DFT results

Within r2SCAN+rVV10, Tl₃SbSe₃ [P2₁3] is found to have an atomic volume of 30.1 Å3/atom. Hf3Os2Pt7 [P4/mmm] was studied in DFT-r2SCAN, where its atomic volume equals 15.9 Å3/atom. CuMn₃Y₂ [R3̄m] was studied in r2SCAN+rVV10, where its atomic volume equals 19.0 Å3/atom. Ru₂Ta₃Si₃ [Cmcm] was studied in DFT-PBE, where its atomic volume equals 15.1 Å3/atom. Within DFT-PBE, IrLa [Fm3̄m] is found to have an atomic volume of 25.9 Å3/atom. Ni₂MnAs [Fm3̄m] was studied in DFT-r2SCAN, where its atomic volume equals 12.3 Å3/atom. DyNi4B4 [F-43m] (no spin) was studied in DFT-PBE, where its atomic volume equals 10.0 Å3/atom. Within HSEsol, CsCaBi [P4/nmm] is found to have an atomic volume of 44.0 Å3/atom. Within DFT-r2SCAN, U₃As₂N₂ [R3̄m] is found to have an atomic volume of 19.6 Å3/atom. Within DFT-r2SCAN, Rb₂SF₆ [P3̄m1] is found to have an atomic volume of 15.9 Å3/atom. Within r2SCAN+rVV10, CsSbP₂O₈ [P3̄] is found to have an atomic volume of 15.3 Å3/atom. In experiments on it, the volume is 15.50 Å³/atom (293 K, diffraction). AgOCN [P21/m] was studied in r2SCAN+rVV10, where its atomic volume equals 14.0 Å3/atom. Measurements on it find a volume of 14.89 Å³/atom (diffraction).